At the rev-vdW-DF2 level, Hg3Ti5Br10 (P3m1) shows a net spin moment of 0.00 μ_B/atom. According to r2SCAN, Zr3O (R-3c) has a net spin moment of 0.00 μ_B/atom. According to r2SCAN, Cd2PI (I-42d) has a net spin moment of 0.00 μ_B/atom. At the r²SCAN+rVV10 level, ZnGaOF3 (Pmn21) shows a net spin moment of 0.00 μ_B/atom. At the r2SCAN level, Mn4Al4Ge (P4/nmm) (remark: the magnetic order is undecided) shows a net spin moment of 0.00 μ_B/atom. According to r2SCAN, LaNiO3 (R-3) has a net spin moment of 0.00 μ_B/atom. According to r2SCAN, Nd12Pt7In (I4/mcm) (remark: 4f moments left out) has a net spin moment of 0.00 μ_B/atom. According to r²SCAN+rVV10, Ba2Gd2O5 (P4mm) has a net spin moment of 0.00 μ_B/atom. At the r²SCAN+rVV10 level, Zr2Se3 (C2/m) shows a net spin moment of 0.00 μ_B/atom. According to r²SCAN+rVV10, W2O3(PO4)2 (P42/m) has a net spin moment of 0.00 μ_B/atom. At the r2SCAN level, SrAg3F6 (Cmmm) shows a net spin moment of 0.00 μ_B/atom. According to r2SCAN, K3GdSc2O6 (C2/m) (remark: the magnetic order is undecided) has a net spin moment of 0.58 μ_B/atom. According to r2SCAN, IrPd12Au3Sb16 (P-3m1) has a net spin moment of 0.00 μ_B/atom. According to r2SCAN, fluorite zirconium oxide has a net spin moment of 0.00 μ_B/atom. According to HSE06, ScPb2 (P6222) has a net spin moment of 0.00 μ_B/atom. At the r²SCAN+rVV10 level, Ta13W6Pb (I4/mmm) shows a net spin moment of 0.00 μ_B/atom. According to PBEsol, Zr8Pb2C7 (R-3m) has a net spin moment of 0.00 μ_B/atom. According to HSEsol, magnesium fluorozirconate (MgZrF6) (Fm-3m) has a net spin moment of 0.00 μ_B/atom. At the r2SCAN level, Y2ZrO5 (Cmcm) shows a net spin moment of 0.00 μ_B/atom. According to r²SCAN+rVV10, Li2MgSe2 (P42/nmc) has a net spin moment of 0.00 μ_B/atom. According to r²SCAN+rVV10, copper(I) hexafluoroarsenate (CuAsF6) (R-3) has a net spin moment of 0.00 μ_B/atom. At the r2SCAN level, VCoSb (Pmm2) shows a net spin moment of 0.33 μ_B/atom. Experiment gives VCoSb (C1b, F-43m) a saturation moment per atom of 0.06 μB (annealed at 850 C, weak itinerant ferromagnet, static magnetization). According to r²SCAN+rVV10, AgZnAlTe3 (Cm) has a net spin moment of 0.00 μ_B/atom. According to r2SCAN, FePt2Zn (I4/mmm) has a net spin moment of 0.99 μ_B/atom. According to r²SCAN+rVV10, B1 hafnium(IV) carbide has a net spin moment of 0.00 μ_B/atom. At the r2SCAN level, Fe3Sn (Pm-3m) shows a net spin moment of 1.99 μ_B/atom. Experimentally, Fe3Sn (P63/mmc) has a net moment of 1.7 μB/atom (at 2 K, by SQUID magnetometry, on a single crystal). At the r2SCAN level, LaTa3O9 (P21/m) shows a net spin moment of 0.00 μ_B/atom. At the r2SCAN level, Ti2VN3 (P63/mmc) (remark: the magnetic order is undecided) shows a net spin moment of 0.00 μ_B/atom. According to PBEsol, Rh3In5SiTe (Fmm2) has a net spin moment of 0.00 μ_B/atom. According to r2SCAN, Ti2InN (P63/mmc) has a net spin moment of 0.00 μ_B/atom. According to r²SCANh, Cd7InP16 (P1) has a net spin moment of 0.00 μ_B/atom. At the r2SCAN level, Y11ThTa3TcO28 (P1) shows a net spin moment of 0.00 μ_B/atom.